* CuCo<sub>2</sub>Ru (1 0 0) [I-4m2, tetragonal], 5.3 Å slab: HSE06 calculated band gap E<sub>g</sub> 0.00 eV
* Mo<sub>4</sub>WNb (0 1 0) [Cmm2, orthorhombic], 4.5 Å slab: HSE06 (remark: doubtful: it includes the strain energy of another functional's geometry) surface formation energy 3.07 J/m^2
* ordered Ba<sub>0.75</sub>Sr<sub>0.25</sub> [Cmcm, orthorhombic], neutral Ba monovacancy (V<sub>Ba</sub>) (next to 8 Ba), 32-atom simulation cell, Sr-rich chemical potentials: HSE06 (remark: doubtful: it includes the strain energy of another functional's geometry) energy of formation 0.90 eV
* InBi<sub>3</sub>Sb<sub>2</sub>Te<sub>9</sub>, sheet: r2SCAN (remark: doubtful) E<sub>vac</sub> − E<sub>CBM</sub> 4.54 eV
* Pt<sub>3</sub>TiS<sub>3</sub>Se<sub>5</sub> [Cm, monoclinic], substitutional Te on the Se site (Te<sub>Se</sub>) (site 5 of 5), 1 in every 10 substituted: r²SCAN+D3(BJ) energy of substitution 0.27 eV
* Ti<sub>3</sub>CN<sub>2</sub> [Cmcm, orthorhombic]: N12 (remark: doubtful: it includes the strain energy of another functional's geometry) E<sub>form</sub> -1.39 eV per atom
* LaMg<sub>3</sub>Ca<sub>2</sub> (1 1 0) [P4/mmm, tetragonal], 11.0 Å slab: PBEsol workfunction 3.11 eV
* Sn<sub>2</sub>Al<sub>2</sub>Ba<sub>3</sub> (1 0 0) [Immm, orthorhombic], 9.1 Å slab: PBEsol surface formation energy 0.78 J/m^2
* W<sub>2</sub>Nb<sub>4</sub>TaZrS<sub>16</sub> [Amm2, orthorhombic]: rev-vdW-DF2 mean density of states in a window of roughly ±0.4 eV centred on E<sub>F</sub> 0.540 states/eV per atom, E<sub>mix</sub> (ref. TaNb<sub>2</sub>WS<sub>8</sub> and ZrNb<sub>2</sub>WS<sub>8</sub>, both Pmm2) 1.630 meV atom⁻¹
* SnGe<sub>2</sub>SeTe<sub>2</sub> (0 1 0) [Cm, monoclinic], 8.4 Å slab: optB86b-vdW ionization potential 4.63 eV
* MgTe [R-3m, rhombohedral]: HSE12 calculated lowest direct band-gap energy E<sub>dir</sub> 3.264 eV; vs experimental value: MgTe (F-43m): band gap 3.6 eV
* In<sub>2</sub>Se (1 0 0) [C2/m, monoclinic], 9.1 Å slab: PBEsol mean density of states in a window of roughly ±0.2 eV centred on E<sub>F</sub> 0.082 states/eV per atom